Computed values

Formula, Space group, Theory, Remark, Result, experimental value
rubidium ferrite, P42/ncm, r2SCAN+U, -, largest atomic moment 3.67 μB; magnetisation 0.00 T; lead of parallel spins over the best other order -311.5 meV per magnetic atom, "RbFeO2 (Pbca): ordered moment = 3.925 μB (for Fe, neutron powder diffraction)"
KAgMnTe2, P4/nmm, r2SCAN+rVV10, -, largest atomic moment 4.16 μB; magnetisation 0.00 T; size of the spin polarisation at Fermi level 0.00 %; lead of parallel spins over the best other order -208 meV per magnetic atom, -
Sr7LaTi2V6O24, P4mm, DFT (r2SCAN), the magnetic order is undecided, largest atomic moment 0.95 μB; magnetisation 0.00 T; size of the spin polarisation at Fermi level 0.00 %; lead of parallel spins over the best other order -2 meV per magnetic atom, -
manganese nitride Mn2N3, P-3m1, DFT (r2SCAN), -, largest atomic moment 1.33 μB; magnetisation 0.00 T; size of the spin polarisation at Fermi level 0.00 %; lead of parallel spins over the best other order -84 meV per magnetic atom, -